DFT results

LDA predicts that In substituting for Si (site 1 of 3) in SnSi7C8 (space group Fmm2) (1 in 14) (remark: doubtful) has a cell spin magnetic moment of 0.002 Bohr magnetons and a highest spin magnetic moment among all atomic sites of 0.000 Bohr magnetons.

BLYP+D3 predicts that the (100) surface of orthorhombic CuAgS (space group Pnma, No. 62) (4.0 Å thick) has an electron affinity χ of 2.80 eV.

HSE06 gives Re<sub>Mg</sub> in MgSiO<sub>3</sub> post-perovskite (space group Cmcm, No. 63) (25% Re-doped) (remark: doubtful: the result may have an error that comes from the set-up or the analysis) an average bond length at the dopant site (8 nearest neighbors) of 2.302 angstrom.

PET-MAD-S 1.6 (machine-learned potential) predicts that hexagonal GaPd<sub>2</sub>La (space group P6<sub>3</sub>/mmc, No. 194) has a bulk modulus B<sub>0</sub> of 93 GPa.

HISS gives the (10-10) surface of hexagonal PdBaO<sub>3</sub> (space group P6<sub>3</sub>mc, No. 186) (19.6 Å thick) an electron affinity χ of 1.60 eV.

LDA gives the (001) surface of NaCl-type CeO (14.8 Å thick) a density of states N(E) averaged over approximately E<sub>F</sub> ± 0.2 eV of 2.364 states/eV per atom.

HSE06 predicts that the (100) surface of tetragonal SnNi<sub>3</sub> (space group I4/mmm, No. 139) (7.5 Å thick) has a calculated E<sub>gap</sub> of 0.00 eV. Measurements on bulk SnNi3 (P63/mmc) find a band gap of 0 eV (metallic, no gap).

r2SCAN predicts that the (0001) surface of rhombohedral Zn<sub>2</sub>Co<sub>3</sub>Ge<sub>2</sub> (space group R-3m, No. 166) (6.4 Å thick) has a surface energy of 1.49 J m-2.

HSE06 gives BaMgSi (space group Pnma) a calculated smallest direct gap of 0.417 eV.

HSE06 predicts that a (100) thin film of Ni<sub>7</sub>Pd<sub>5</sub> (~12 Å thick ({10-12} of the parent hexagonal lattice), outermost Pd replaced by Pt) has a calculated E<sub>gap</sub> of 0.00 eV.

r2SCAN+D3(BJ)-ATM gives a neutral H interstitial in RbLi2InCl6 (space group R-3) (30-atom cell) a cell spin magnetic moment of 1 Bohr magnetons and a highest spin magnetic moment among all atomic sites of 0.316 Bohr magnetons.

HSE06 predicts that N<sub>P</sub> (site 4 of 5) in triclinic AlGa<sub>5</sub>P<sub>5</sub>As (space group P1, No. 1) (1 out of 10) has a calculated widest gap in the density of states around E<sub>F</sub> of 0.562 eV and a calculated E<sub>gap</sub> (HOMO-LUMO) of 0.562 eV.

optB88-vdW gives Cu<sub>Ir</sub> in cubic IrCa<sub>6</sub>Sr<sub>2</sub> (space group Fm-3m, No. 225) (1 out of 4) (remark: doubtful: it includes the strain energy of another functional's geometry) a substitution energy of 1.05 eV.

r2SCAN gives the (001) surface of orthorhombic Ir<sub>2</sub>Cr (space group Cmcm, No. 63) (6.4 Å thick) a surface energy of 2.70 J m-2.

r2SCAN predicts that the (11-20) surface of Cs3Cl2Br (space group P-3m1) (12.4 Å film) has a surface energy of 0.20 J m-2.

MS1 gives the (010) surface of monoclinic Zn<sub>2</sub>Mg<sub>2</sub>Se<sub>3</sub>Te (space group Cm, No. 8) (6.3 Å thick) (remark: doubtful: it includes the strain energy of another functional's geometry) a surface energy of 0.41 J m-2.